1. LiNbOsSn (F-43m): DFT-HSE06 theoretical smallest direct gap 1.945 eV, hole conductivity effective mass (directional harmonic mean) 0.449 m_e
2. hexagonal Nb$_{2}$Cu (#194), at 10 GPa: DFT-PBEsol atomic volume 15 A^3/atom
3. orthorhombic Li$_{2}$O (#62), at 4 GPa: optB88-vdW theoretical E$_{gap}$ 6.5 eV [experimental value: Li2O (Fm-3m) at ambient pressure: band gap = 8.0 eV]
4. HfPtS3Te (P3m1), +1.5% uniaxial strain along [0001]: DFT-HSE06 theoretical E$_{gap}$ 0.8 eV
5. trigonal CsMnVF$_{6}$ (#149): DFT-PBEsol atomic volume 19 A^3/atom
6. monoclinic MnNiCu$_{5}$ (#8): PET-OMat-S (machine-learned potential) (remark: not the ground state) atomic volume 12 A^3/atom
7. Cd2Mg2Se3Te (P3m1): DFT-r2SCAN absorption edge at α = 10 μm⁻¹ 3.145 eV, reflectance at 589 nm 20.00 %, n at 589 nm 2.614, optical constant k at λ = 589 nm 0.086, n at 193 nm 1.936, optical constant k at λ = 193 nm 1.776
8. tetragonal MgMn$_{4}$Se$_{2}$Te$_{3}$ (#119): DFT-PBEsol largest atomic spin magnetic moment 4.285 μ_B